Relaxed structures from a DFT study of Fe on Mo's site in MoTe2 (P63/mmc)

They can include metastable forms and reference structures, such as a clean host or a free molecule. Learned potentials proposed many of the starting structures, and made any amorphous part.

A periodic cell (FeMo17Te36, net moment 4 μB), relaxed in HSE06 with forces of up to 0.13 eV/Å left:
54
Lattice="10.6266 0 0 5.3133 9.2029 0 0 0 14.1809" pbc="T T T"
Te 5.292 0.982 1.658
Te 8.879 7.23 1.68
Te 12.378 7.186 1.711
Te 1.789 0.997 1.817
Te 3.536 4.082 1.796
Te 7.112 4.092 1.837
Te 5.32 7.142 1.755
Te 8.885 1.046 1.902
Te 10.609 4.079 1.886
Mo 3.644 1.989 3.543
Mo 6.897 1.955 3.542
Fe 10.758 1.999 3.542
Mo 5.295 5.134 3.542
Mo 12.417 5.223 3.543
Mo 8.857 5.339 3.544
Mo 7.113 8.089 3.542
Mo 14.135 8.078 3.542
Mo 10.621 8.206 3.542
Te 8.886 1.047 5.183
Te 7.112 4.091 5.248
Te 10.609 4.079 5.198
Te 1.789 0.997 5.269
Te 3.536 4.082 5.29
Te 5.32 7.142 5.33
Te 5.292 0.981 5.426
Te 8.879 7.231 5.404
Te 12.379 7.188 5.374
Te 3.536 2.047 8.861
Te 7.084 2.047 8.86
Te 10.623 2.046 8.861
Te 5.31 5.111 8.86
Te 8.853 5.112 8.86
Te 12.393 5.111 8.858
Te 7.078 8.182 8.862
Te 10.626 8.182 8.867
Te 14.168 8.183 8.859
Mo 1.77 1.028 10.632
Mo 5.315 1.032 10.632
Mo 8.857 1.028 10.631
Mo 3.541 4.095 10.631
Mo 7.087 4.095 10.632
Mo 10.628 4.095 10.631
Mo 5.313 7.161 10.631
Mo 8.855 7.161 10.632
Mo 12.404 7.159 10.631
Te 3.536 2.047 12.403
Te 7.085 2.047 12.404
Te 10.622 2.046 12.401
Te 5.31 5.111 12.403
Te 8.853 5.112 12.403
Te 12.393 5.111 12.404
Te 7.078 8.181 12.401
Te 10.627 8.181 12.396
Te 14.168 8.183 12.403

A periodic cell (FeMo17Te36, net moment 2 μB), relaxed in HSE06 with forces of up to 0.11 eV/Å left:
54
Lattice="10.6266 0 0 5.3133 9.2029 0 0 0 14.1809" pbc="T T T"
Te 5.322 0.992 1.703
Te 8.9 7.186 1.682
Te 12.375 7.186 1.706
Te 3.516 4.081 1.804
Te 7.082 4.095 1.784
Te 10.6 4.13 1.846
Te 5.317 7.153 1.77
Te 1.775 0.988 1.858
Te 8.897 1.039 1.872
Mo 3.642 1.984 3.542
Mo 6.989 2.025 3.542
Fe 10.674 2.073 3.542
Mo 5.309 5.122 3.542
Mo 12.393 5.239 3.542
Mo 8.797 5.262 3.543
Mo 7.171 8.046 3.541
Mo 14.123 8.09 3.541
Mo 10.63 8.188 3.542
Te 1.775 0.988 5.227
Te 8.897 1.038 5.212
Te 10.6 4.13 5.238
Te 3.517 4.08 5.28
Te 7.082 4.095 5.3
Te 5.317 7.152 5.313
Te 5.321 0.991 5.381
Te 8.9 7.186 5.402
Te 12.376 7.187 5.378
Te 3.539 2.045 8.859
Te 7.086 2.046 8.861
Te 10.626 2.045 8.86
Te 5.309 5.109 8.86
Te 8.853 5.111 8.861
Te 12.395 5.11 8.858
Te 7.081 8.18 8.862
Te 10.628 8.183 8.867
Te 14.169 8.181 8.861
Mo 1.773 1.027 10.633
Mo 5.317 1.032 10.633
Mo 8.86 1.027 10.632
Mo 3.542 4.092 10.632
Mo 7.086 4.093 10.633
Mo 10.628 4.093 10.631
Mo 5.315 7.159 10.631
Mo 8.857 7.16 10.632
Mo 12.405 7.158 10.631
Te 3.54 2.045 12.405
Te 7.086 2.045 12.405
Te 10.626 2.045 12.404
Te 5.309 5.11 12.404
Te 8.853 5.111 12.403
Te 12.395 5.11 12.405
Te 7.081 8.18 12.402
Te 10.629 8.181 12.396
Te 14.169 8.18 12.402

A periodic cell (FeMo17Te36, charge -1, net moment 1 μB), relaxed in HSE06 with forces of up to 0.13 eV/Å left:
54
Lattice="10.6266 0 0 5.3133 9.2029 0 0 0 14.1809" pbc="T T T"
Te 5.346 0.997 1.66
Te 8.906 7.206 1.699
Te 12.371 7.206 1.699
Te 3.519 4.077 1.837
Te 7.122 4.078 1.808
Te 10.626 4.174 1.778
Te 5.328 7.123 1.768
Te 1.733 1.024 1.923
Te 8.916 1.01 1.896
Mo 3.729 1.943 3.544
Mo 6.986 1.983 3.544
Fe 10.596 2.292 3.545
Mo 5.341 5.111 3.545
Mo 8.866 5.255 3.544
Mo 12.363 5.271 3.545
Mo 7.163 8.027 3.545
Mo 14.12 8.049 3.544
Mo 10.632 8.24 3.545
Te 1.734 1.023 5.169
Te 8.914 1.008 5.193
Te 3.519 4.077 5.252
Te 7.123 4.078 5.28
Te 10.626 4.175 5.311
Te 5.328 7.123 5.322
Te 5.345 0.996 5.428
Te 8.906 7.205 5.39
Te 12.372 7.206 5.39
Te 3.552 2.047 8.86
Te 7.102 2.048 8.862
Te 10.64 2.05 8.861
Te 5.326 5.111 8.858
Te 8.866 5.116 8.863
Te 12.413 5.115 8.861
Te 7.094 8.185 8.86
Te 10.64 8.185 8.868
Te 14.186 8.185 8.861
Mo 1.786 1.029 10.635
Mo 5.33 1.034 10.636
Mo 8.875 1.03 10.635
Mo 3.558 4.094 10.635
Mo 7.1 4.095 10.636
Mo 10.643 4.099 10.635
Mo 5.33 7.16 10.634
Mo 8.868 7.165 10.635
Mo 12.419 7.163 10.634
Te 3.552 2.047 12.411
Te 7.102 2.047 12.41
Te 10.64 2.05 12.409
Te 5.325 5.112 12.412
Te 8.867 5.116 12.408
Te 12.413 5.115 12.409
Te 7.094 8.185 12.409
Te 10.641 8.182 12.402
Te 14.186 8.183 12.408

A periodic cell (FeMo17Te36, charge -1, net moment 5 μB), relaxed in HSE06 with forces of up to 0.19 eV/Å left:
54
Lattice="10.6266 0 0 5.3133 9.2029 0 0 0 14.1809" pbc="T T T"
Te 5.291 0.983 1.668
Te 8.87 7.228 1.687
Te 12.382 7.192 1.72
Te 1.814 0.961 1.765
Te 3.516 4.072 1.807
Te 7.116 4.088 1.841
Te 10.591 4.133 1.828
Te 5.319 7.14 1.763
Te 8.903 1.055 1.888
Mo 6.919 1.947 3.542
Mo 3.63 1.971 3.543
Fe 10.76 1.975 3.542
Mo 5.291 5.125 3.542
Mo 12.394 5.222 3.543
Mo 8.866 5.34 3.541
Mo 7.114 8.091 3.543
Mo 14.141 8.099 3.543
Mo 10.615 8.206 3.542
Te 8.904 1.057 5.197
Te 7.117 4.087 5.243
Te 1.815 0.96 5.321
Te 3.516 4.073 5.279
Te 10.591 4.133 5.257
Te 5.319 7.139 5.324
Te 5.292 0.982 5.417
Te 8.871 7.226 5.398
Te 12.383 7.193 5.365
Te 3.537 2.047 8.858
Te 7.084 2.047 8.859
Te 10.624 2.049 8.86
Te 5.309 5.111 8.858
Te 8.852 5.114 8.857
Te 12.393 5.112 8.855
Te 7.078 8.18 8.859
Te 10.624 8.182 8.865
Te 14.168 8.184 8.859
Mo 1.773 1.026 10.631
Mo 5.314 1.032 10.632
Mo 8.858 1.029 10.631
Mo 3.54 4.095 10.632
Mo 7.087 4.095 10.632
Mo 10.628 4.1 10.632
Mo 5.313 7.161 10.632
Mo 8.853 7.16 10.632
Mo 12.404 7.159 10.63
Te 3.536 2.046 12.405
Te 7.085 2.047 12.404
Te 10.625 2.048 12.403
Te 5.309 5.111 12.405
Te 8.851 5.113 12.408
Te 12.394 5.113 12.407
Te 7.078 8.18 12.403
Te 10.626 8.18 12.398
Te 14.168 8.183 12.404

A periodic cell (FeMo17Te36, charge -1, net moment 3 μB), relaxed in HSE06:
54
Lattice="10.6266 0 0 5.3133 9.2029 0 0 0 14.1809" pbc="T T T"
Te 5.3 0.979 1.652
Te 8.886 7.226 1.671
Te 12.37 7.199 1.699
Te 1.786 1 1.834
Te 3.522 4.082 1.812
Te 7.124 4.08 1.837
Te 5.317 7.144 1.771
Te 8.871 1.042 1.884
Te 10.605 4.094 1.882
Mo 6.913 1.942 3.542
Mo 3.678 1.962 3.542
Fe 10.733 1.981 3.541
Mo 5.306 5.126 3.542
Mo 8.861 5.344 3.543
Mo 12.4 5.261 3.542
Mo 7.149 8.075 3.542
Mo 14.111 8.085 3.542
Mo 10.611 8.21 3.542
Te 8.871 1.042 5.199
Te 7.125 4.079 5.247
Te 10.605 4.093 5.2
Te 1.785 1.001 5.25
Te 3.521 4.082 5.272
Te 5.318 7.144 5.314
Te 5.3 0.979 5.432
Te 8.885 7.226 5.413
Te 12.371 7.2 5.386
Te 3.536 2.048 8.859
Te 7.085 2.048 8.859
Te 10.624 2.047 8.859
Te 5.311 5.11 8.855
Te 8.853 5.112 8.858
Te 12.395 5.112 8.856
Te 7.078 8.182 8.86
Te 10.626 8.183 8.867
Te 14.169 8.183 8.858
Mo 1.771 1.028 10.632
Mo 5.315 1.034 10.633
Mo 8.858 1.028 10.632
Mo 3.542 4.096 10.632
Mo 7.086 4.095 10.633
Mo 10.628 4.096 10.632
Mo 5.313 7.159 10.631
Mo 8.853 7.161 10.632
Mo 12.404 7.159 10.631
Te 3.537 2.048 12.406
Te 7.086 2.047 12.406
Te 10.624 2.047 12.405
Te 5.31 5.111 12.409
Te 8.853 5.112 12.406
Te 12.395 5.112 12.407
Te 7.078 8.181 12.403
Te 10.627 8.181 12.396
Te 14.169 8.182 12.405

A periodic cell (FeMo17Te36, charge +2), relaxed in DD-RSH-CAM:
54
Lattice="10.6266 0 0 5.3133 9.2029 0 0 0 14.1809" pbc="T T T"
Te 8.891 7.179 1.7
Te 5.321 1.03 1.79
Te 3.547 4.095 1.795
Te 7.093 4.119 1.764
Te 5.339 7.151 1.764
Te 12.404 7.163 1.788
Te 1.755 0.995 1.871
Te 8.94 1.069 1.894
Te 10.596 4.098 1.864
Mo 3.574 2.054 3.584
Mo 7.046 2.101 3.575
Fe 10.663 2.08 3.555
Mo 5.329 5.12 3.567
Mo 12.421 5.14 3.58
Mo 8.778 5.235 3.571
Mo 7.153 8.052 3.568
Mo 14.192 8.111 3.575
Mo 10.606 8.171 3.569
Te 8.954 1.074 5.231
Te 1.742 0.999 5.259
Te 5.329 1.03 5.346
Te 10.593 4.092 5.264
Te 12.406 7.172 5.348
Te 3.552 4.101 5.354
Te 7.096 4.119 5.373
Te 5.343 7.151 5.372
Te 8.886 7.178 5.435
Te 3.529 2.029 8.831
Te 7.077 2.031 8.833
Te 10.619 2.034 8.837
Te 5.3 5.102 8.84
Te 8.85 5.101 8.834
Te 12.384 5.103 8.83
Te 7.076 8.176 8.837
Te 10.621 8.174 8.842
Te 14.158 8.174 8.832
Mo 1.766 1.02 10.609
Mo 5.308 1.024 10.604
Mo 8.853 1.02 10.606
Mo 3.532 4.083 10.6
Mo 7.082 4.083 10.6
Mo 10.622 4.087 10.604
Mo 5.306 7.16 10.603
Mo 8.85 7.155 10.602
Mo 12.396 7.152 10.604
Te 3.53 2.04 12.384
Te 7.075 2.04 12.383
Te 10.616 2.04 12.383
Te 5.3 5.104 12.372
Te 8.845 5.106 12.377
Te 12.385 5.106 12.383
Te 7.073 8.175 12.381
Te 10.619 8.175 12.375
Te 14.157 8.175 12.382

A periodic cell (FeMo17Te36, charge +2), relaxed in DD-RSH-CAM:
54
Lattice="10.6266 0 0 5.3133 9.2029 0 0 0 14.1809" pbc="T T T"
Te 5.33 1.004 1.719
Te 8.901 7.19 1.71
Te 12.386 7.186 1.718
Te 1.822 0.984 1.821
Te 8.852 1.019 1.839
Te 3.546 4.094 1.793
Te 7.091 4.107 1.781
Te 10.619 4.172 1.812
Te 5.329 7.155 1.781
Mo 3.638 2.025 3.559
Mo 6.998 2.05 3.559
Fe 10.654 2.074 3.554
Mo 5.318 5.114 3.558
Mo 8.821 5.225 3.559
Mo 12.425 5.208 3.558
Mo 7.161 8.09 3.56
Mo 14.129 8.098 3.559
Mo 10.644 8.193 3.558
Te 1.822 0.983 5.292
Te 8.854 1.02 5.275
Te 3.545 4.093 5.323
Te 7.093 4.105 5.335
Te 10.619 4.164 5.304
Te 5.328 7.153 5.337
Te 5.331 1.003 5.396
Te 8.903 7.185 5.406
Te 12.387 7.183 5.397
Te 3.53 2.035 8.843
Te 7.077 2.037 8.844
Te 10.617 2.036 8.845
Te 5.303 5.103 8.844
Te 8.844 5.105 8.845
Te 12.386 5.102 8.843
Te 7.073 8.173 8.843
Te 14.163 8.174 8.841
Te 10.619 8.175 8.852
Mo 1.764 1.019 10.618
Mo 5.309 1.026 10.618
Mo 8.851 1.02 10.617
Mo 3.535 4.085 10.616
Mo 7.079 4.086 10.617
Mo 10.62 4.086 10.616
Mo 5.307 7.154 10.616
Mo 8.848 7.154 10.616
Mo 12.399 7.153 10.615
Te 3.529 2.038 12.392
Te 7.077 2.04 12.394
Te 10.616 2.039 12.391
Te 5.302 5.105 12.39
Te 8.845 5.105 12.391
Te 12.387 5.104 12.391
Te 7.073 8.171 12.39
Te 10.62 8.174 12.383
Te 14.16 8.173 12.391

A periodic cell (FeMo17Te36, charge +1, net moment 1 μB), relaxed in DD-RSH-CAM with forces of up to 0.12 eV/Å left:
54
Lattice="10.6266 0 0 5.3133 9.2029 0 0 0 14.1809" pbc="T T T"
Te 5.332 1 1.686
Te 5.329 7.136 1.746
Te 8.898 7.194 1.688
Te 12.372 7.191 1.7
Te 3.539 4.087 1.803
Te 7.104 4.099 1.785
Te 10.624 4.201 1.773
Te 1.804 0.98 1.853
Te 8.879 1.005 1.865
Mo 3.673 2.002 3.544
Mo 6.985 2.034 3.545
Fe 10.663 2.175 3.548
Mo 5.329 5.128 3.544
Mo 8.839 5.247 3.545
Mo 12.395 5.228 3.545
Mo 7.145 8.028 3.543
Mo 14.145 8.051 3.541
Mo 10.628 8.215 3.545
Te 1.806 0.979 5.24
Te 8.877 1.003 5.224
Te 3.54 4.086 5.287
Te 7.105 4.098 5.304
Te 10.624 4.206 5.319
Te 5.328 7.134 5.34
Te 5.331 1 5.402
Te 8.898 7.196 5.4
Te 12.377 7.195 5.388
Te 3.55 2.049 8.859
Te 7.099 2.049 8.859
Te 10.638 2.049 8.86
Te 5.325 5.113 8.86
Te 8.864 5.118 8.863
Te 12.41 5.117 8.86
Te 7.093 8.186 8.861
Te 10.64 8.189 8.868
Te 14.185 8.186 8.86
Mo 1.785 1.032 10.636
Mo 5.329 1.038 10.636
Mo 8.872 1.033 10.635
Mo 3.556 4.096 10.634
Mo 7.1 4.095 10.636
Mo 10.642 4.099 10.634
Mo 5.329 7.164 10.635
Mo 8.868 7.168 10.636
Mo 12.419 7.166 10.634
Te 3.55 2.05 12.412
Te 7.099 2.049 12.414
Te 10.638 2.051 12.41
Te 5.324 5.113 12.409
Te 8.866 5.117 12.408
Te 12.41 5.116 12.409
Te 7.093 8.186 12.409
Te 10.642 8.187 12.402
Te 14.184 8.186 12.41

A periodic cell (FeMo17Te36, net moment 2 μB), relaxed in DD-RSH-CAM with forces of up to 0.15 eV/Å left:
54
Lattice="10.6266 0 0 5.3133 9.2029 0 0 0 14.1809" pbc="T T T"
Te 5.335 0.993 1.677
Te 8.905 7.186 1.724
Te 12.378 7.192 1.679
Te 1.816 0.972 1.812
Te 3.512 4.076 1.816
Te 7.074 4.106 1.767
Te 10.603 4.159 1.808
Te 5.319 7.142 1.762
Te 8.862 1.026 1.878
Mo 3.653 1.958 3.541
Mo 6.945 2.061 3.542
Fe 10.7 2.091 3.542
Mo 5.317 5.117 3.542
Mo 8.8 5.207 3.544
Mo 12.375 5.256 3.542
Mo 14.114 8.047 3.541
Mo 7.133 8.084 3.538
Mo 10.669 8.207 3.542
Te 8.862 1.026 5.205
Te 1.814 0.972 5.272
Te 3.513 4.075 5.267
Te 7.074 4.106 5.318
Te 10.604 4.161 5.275
Te 5.32 7.141 5.319
Te 5.332 0.993 5.405
Te 8.902 7.191 5.359
Te 12.38 7.194 5.405
Te 3.538 2.043 8.856
Te 7.086 2.046 8.857
Te 10.625 2.043 8.856
Te 5.308 5.109 8.855
Te 8.851 5.111 8.857
Te 12.395 5.11 8.855
Te 7.08 8.178 8.858
Te 10.627 8.182 8.864
Te 14.171 8.182 8.855
Mo 1.772 1.025 10.633
Mo 5.317 1.032 10.633
Mo 8.86 1.026 10.632
Mo 3.541 4.091 10.633
Mo 7.084 4.093 10.633
Mo 10.627 4.093 10.631
Mo 5.314 7.158 10.632
Mo 8.856 7.16 10.632
Mo 12.405 7.159 10.632
Te 3.538 2.044 12.41
Te 7.087 2.046 12.409
Te 10.624 2.045 12.409
Te 5.307 5.109 12.409
Te 8.852 5.11 12.407
Te 12.394 5.109 12.408
Te 7.081 8.178 12.408
Te 10.628 8.18 12.401
Te 14.17 8.181 12.408

A periodic cell (FeMo17Te36, charge -1, net moment 3 μB), relaxed in DD-RSH-CAM with forces of up to 0.11 eV/Å left:
54
Lattice="10.6266 0 0 5.3133 9.2029 0 0 0 14.1809" pbc="T T T"
Te 12.358 7.189 1.649
Te 5.328 0.983 1.67
Te 8.912 7.177 1.69
Te 1.851 0.968 1.774
Te 8.815 1.005 1.837
Te 3.511 4.084 1.817
Te 7.079 4.104 1.783
Te 10.609 4.135 1.816
Te 5.323 7.182 1.806
Mo 3.679 1.964 3.542
Mo 6.945 2.018 3.542
Fe 10.666 1.982 3.541
Mo 5.31 5.123 3.542
Mo 8.812 5.255 3.541
Mo 12.392 5.303 3.542
Mo 7.226 8.115 3.542
Mo 14.036 8.092 3.542
Mo 10.655 8.182 3.542
Te 8.815 1.006 5.246
Te 1.849 0.968 5.309
Te 3.511 4.083 5.267
Te 7.08 4.104 5.3
Te 10.611 4.135 5.268
Te 5.323 7.181 5.279
Te 5.328 0.982 5.413
Te 8.913 7.175 5.393
Te 12.358 7.189 5.434
Te 3.54 2.048 8.855
Te 7.085 2.049 8.857
Te 10.627 2.047 8.855
Te 5.309 5.113 8.851
Te 8.853 5.111 8.855
Te 12.396 5.111 8.853
Te 7.081 8.179 8.854
Te 10.624 8.183 8.864
Te 14.171 8.184 8.856
Mo 1.775 1.026 10.631
Mo 5.316 1.033 10.634
Mo 8.861 1.029 10.632
Mo 3.544 4.096 10.633
Mo 7.084 4.098 10.633
Mo 10.629 4.096 10.633
Mo 5.316 7.16 10.632
Mo 8.854 7.159 10.632
Mo 12.404 7.159 10.631
Te 3.539 2.047 12.411
Te 7.087 2.048 12.409
Te 10.627 2.046 12.409
Te 5.309 5.113 12.414
Te 8.852 5.111 12.412
Te 12.396 5.111 12.411
Te 7.082 8.18 12.409
Te 10.625 8.18 12.401
Te 14.17 8.182 12.408

A periodic cell (FeMo17Te36, charge -2, net moment 4 μB), relaxed in DD-RSH-CAM:
54
Lattice="10.6266 0 0 5.3133 9.2029 0 0 0 14.1809" pbc="T T T"
Te 5.337 0.986 1.678
Te 8.899 7.188 1.718
Te 12.374 7.203 1.671
Te 1.814 0.967 1.792
Te 8.855 1.017 1.848
Te 3.5 4.078 1.824
Te 7.095 4.096 1.797
Te 10.603 4.157 1.785
Te 5.322 7.152 1.783
Mo 3.663 1.95 3.537
Mo 6.958 2.011 3.549
Fe 10.655 2.049 3.544
Mo 5.313 5.117 3.541
Mo 8.841 5.245 3.541
Mo 12.369 5.295 3.539
Mo 7.174 8.09 3.545
Mo 14.086 8.082 3.537
Mo 10.655 8.196 3.543
Te 8.848 1.019 5.237
Te 1.809 0.962 5.289
Te 3.498 4.078 5.252
Te 7.095 4.102 5.291
Te 10.614 4.159 5.307
Te 5.318 7.15 5.303
Te 5.318 0.985 5.408
Te 8.9 7.181 5.368
Te 12.376 7.201 5.41
Te 5.309 5.111 8.848
Te 8.854 5.111 8.849
Te 12.396 5.111 8.85
Te 3.54 2.046 8.852
Te 7.087 2.046 8.854
Te 10.628 2.048 8.854
Te 7.081 8.178 8.851
Te 10.625 8.181 8.861
Te 14.172 8.183 8.853
Mo 1.776 1.024 10.631
Mo 5.316 1.032 10.634
Mo 8.861 1.027 10.632
Mo 3.543 4.092 10.633
Mo 7.085 4.096 10.631
Mo 10.627 4.099 10.633
Mo 5.315 7.158 10.631
Mo 8.853 7.156 10.631
Mo 12.405 7.159 10.632
Te 3.539 2.045 12.415
Te 7.088 2.047 12.41
Te 10.628 2.046 12.411
Te 5.31 5.11 12.415
Te 8.851 5.111 12.415
Te 12.396 5.11 12.414
Te 7.082 8.179 12.411
Te 10.625 8.178 12.403
Te 14.172 8.181 12.41

A periodic cell (FeMo17Te36, charge -2, net moment 4 μB), relaxed in DD-RSH-CAM:
54
Lattice="10.6266 0 0 5.3133 9.2029 0 0 0 14.1809" pbc="T T T"
Te 5.33 1 1.694
Te 8.91 7.168 1.694
Te 12.364 7.184 1.669
Te 1.849 0.98 1.756
Te 8.804 0.998 1.774
Te 3.511 4.084 1.817
Te 7.083 4.099 1.786
Te 10.617 4.112 1.806
Te 5.32 7.201 1.82
Fe 10.643 1.946 3.544
Mo 3.67 1.965 3.542
Mo 6.967 2.01 3.541
Mo 5.31 5.125 3.541
Mo 8.823 5.24 3.542
Mo 12.384 5.29 3.541
Mo 7.238 8.133 3.542
Mo 14.023 8.12 3.543
Mo 10.649 8.182 3.542
Te 1.85 0.979 5.327
Te 8.802 0.998 5.314
Te 3.51 4.085 5.266
Te 7.083 4.099 5.296
Te 10.616 4.115 5.28
Te 5.321 7.201 5.265
Te 5.333 0.999 5.39
Te 8.911 7.167 5.389
Te 12.364 7.182 5.414
Te 8.854 5.112 8.85
Te 12.395 5.111 8.849
Te 14.17 8.184 8.85
Te 3.541 2.049 8.852
Te 7.085 2.048 8.853
Te 10.627 2.048 8.856
Te 5.31 5.115 8.852
Te 7.082 8.181 8.851
Te 10.625 8.185 8.863
Mo 1.78 1.025 10.631
Mo 5.316 1.036 10.634
Mo 8.856 1.026 10.631
Mo 3.542 4.095 10.632
Mo 7.088 4.096 10.632
Mo 10.628 4.101 10.633
Mo 5.316 7.164 10.632
Mo 8.853 7.158 10.632
Mo 12.407 7.159 10.631
Te 3.539 2.047 12.414
Te 7.088 2.047 12.413
Te 10.627 2.046 12.407
Te 5.311 5.114 12.412
Te 8.853 5.111 12.415
Te 12.396 5.112 12.414
Te 7.083 8.181 12.412
Te 10.627 8.18 12.401
Te 14.169 8.184 12.412

A periodic cell (FeMo17Te36, charge +2, net moment 2 μB), relaxed in DD-RSH-CAM with forces of up to 0.13 eV/Å left:
54
Lattice="10.6266 0 0 5.3133 9.2029 0 0 0 14.1809" pbc="T T T"
Te 5.324 0.99 1.683
Te 8.888 7.186 1.675
Te 12.363 7.183 1.683
Te 1.812 0.969 1.821
Te 3.532 4.084 1.793
Te 7.087 4.098 1.763
Te 10.613 4.178 1.801
Te 5.318 7.143 1.753
Te 8.859 1.006 1.855
Mo 3.655 1.997 3.534
Mo 6.973 2.048 3.533
Fe 10.68 2.106 3.536
Mo 5.323 5.122 3.534
Mo 8.799 5.248 3.535
Mo 12.402 5.24 3.534
Mo 7.154 8.037 3.537
Mo 14.114 8.056 3.534
Mo 10.622 8.191 3.535
Te 8.856 1.009 5.215
Te 1.81 0.973 5.253
Te 3.532 4.086 5.277
Te 7.085 4.097 5.306
Te 10.611 4.186 5.269
Te 5.314 7.143 5.318
Te 5.323 0.994 5.386
Te 8.889 7.188 5.396
Te 12.364 7.188 5.388
Te 3.536 2.045 8.866
Te 7.083 2.045 8.866
Te 10.624 2.044 8.866
Te 5.31 5.111 8.866
Te 8.851 5.113 8.868
Te 12.395 5.111 8.866
Te 7.079 8.181 8.869
Te 10.624 8.184 8.874
Te 14.169 8.182 8.866
Mo 1.773 1.026 10.641
Mo 5.316 1.031 10.641
Mo 8.86 1.027 10.64
Mo 3.545 4.093 10.639
Mo 7.088 4.091 10.64
Mo 10.629 4.092 10.637
Mo 5.315 7.159 10.639
Mo 8.857 7.161 10.641
Mo 12.405 7.16 10.638
Te 3.539 2.042 12.412
Te 7.085 2.042 12.413
Te 10.624 2.042 12.411
Te 5.311 5.106 12.41
Te 8.854 5.107 12.409
Te 12.395 5.107 12.409
Te 7.08 8.176 12.409
Te 10.629 8.178 12.403
Te 14.17 8.178 12.41

A periodic cell (FeMo17Te36, charge -2, net moment 2 μB), relaxed in DD-RSH-CAM:
54
Lattice="10.6266 0 0 5.3133 9.2029 0 0 0 14.1809" pbc="T T T"
Te 5.326 0.97 1.643
Te 12.372 7.209 1.649
Te 8.914 7.2 1.687
Te 1.824 0.98 1.809
Te 8.815 1.013 1.837
Te 3.503 4.075 1.839
Te 7.102 4.096 1.812
Te 10.619 4.138 1.837
Te 5.321 7.167 1.79
Mo 3.704 1.918 3.54
Mo 6.896 1.973 3.542
Fe 10.655 2.005 3.541
Mo 5.315 5.131 3.541
Mo 8.849 5.297 3.542
Mo 12.376 5.333 3.54
Mo 7.198 8.086 3.542
Mo 14.057 8.069 3.544
Mo 10.659 8.192 3.543
Te 8.815 1.014 5.248
Te 3.502 4.074 5.241
Te 10.619 4.139 5.246
Te 1.82 0.98 5.272
Te 7.102 4.096 5.27
Te 5.322 7.164 5.298
Te 5.322 0.969 5.44
Te 8.912 7.201 5.399
Te 12.371 7.207 5.436
Te 5.311 5.111 8.845
Te 3.539 2.047 8.854
Te 7.087 2.048 8.854
Te 10.626 2.046 8.852
Te 8.854 5.111 8.852
Te 12.397 5.111 8.853
Te 7.08 8.181 8.852
Te 10.626 8.183 8.861
Te 14.173 8.183 8.852
Mo 1.772 1.027 10.632
Mo 5.316 1.032 10.634
Mo 8.861 1.028 10.632
Mo 3.546 4.095 10.633
Mo 7.082 4.097 10.632
Mo 10.628 4.094 10.633
Mo 5.315 7.156 10.631
Mo 8.855 7.159 10.631
Mo 12.404 7.16 10.631
Te 3.539 2.047 12.413
Te 7.088 2.048 12.413
Te 10.626 2.046 12.414
Te 5.311 5.112 12.419
Te 8.852 5.111 12.412
Te 12.396 5.11 12.412
Te 7.081 8.18 12.41
Te 10.626 8.18 12.403
Te 14.172 8.182 12.41

A periodic cell (FeMo17Te36, charge -2, net moment 4 μB), relaxed in DD-RSH-CAM with forces of up to 0.11 eV/Å left:
54
Lattice="10.6266 0 0 5.3133 9.2029 0 0 0 14.1809" pbc="T T T"
Te 5.324 0.988 1.672
Te 8.891 7.186 1.691
Te 12.373 7.194 1.683
Te 1.835 0.968 1.759
Te 8.862 1.024 1.816
Te 3.496 4.066 1.834
Te 7.098 4.086 1.802
Te 10.61 4.184 1.755
Te 5.315 7.164 1.797
Mo 3.66 1.928 3.542
Mo 6.938 1.974 3.539
Fe 10.727 2.105 3.542
Mo 5.308 5.109 3.542
Mo 8.842 5.264 3.542
Mo 12.351 5.27 3.541
Mo 7.197 8.091 3.542
Mo 14.051 8.089 3.544
Mo 10.644 8.201 3.542
Te 3.496 4.066 5.25
Te 1.835 0.968 5.323
Te 8.861 1.025 5.267
Te 7.098 4.085 5.279
Te 10.61 4.184 5.33
Te 5.316 7.163 5.289
Te 5.327 0.987 5.41
Te 8.892 7.185 5.393
Te 12.372 7.192 5.402
Te 14.17 8.184 8.849
Te 3.539 2.044 8.852
Te 7.086 2.044 8.853
Te 10.625 2.046 8.855
Te 5.308 5.109 8.851
Te 8.851 5.11 8.852
Te 12.394 5.11 8.851
Te 7.078 8.178 8.852
Te 10.623 8.181 8.863
Mo 1.777 1.022 10.631
Mo 5.316 1.032 10.635
Mo 8.857 1.025 10.632
Mo 3.541 4.091 10.632
Mo 7.084 4.092 10.632
Mo 10.627 4.098 10.633
Mo 5.313 7.158 10.632
Mo 8.851 7.157 10.632
Mo 12.406 7.158 10.63
Te 3.538 2.043 12.414
Te 7.088 2.044 12.415
Te 10.626 2.044 12.409
Te 5.308 5.109 12.413
Te 8.85 5.109 12.413
Te 12.396 5.111 12.412
Te 7.079 8.178 12.412
Te 10.626 8.176 12.401
Te 14.169 8.181 12.412
